Benchmark for SnS2O6F2 (P21/c)

Volume
- expt.: 14.92 Å³/atom (diffraction)
- calculated, r2SCAN+rVV10: 14.13 Å³/atom
- calculated, PBE0: 16.49 Å³/atom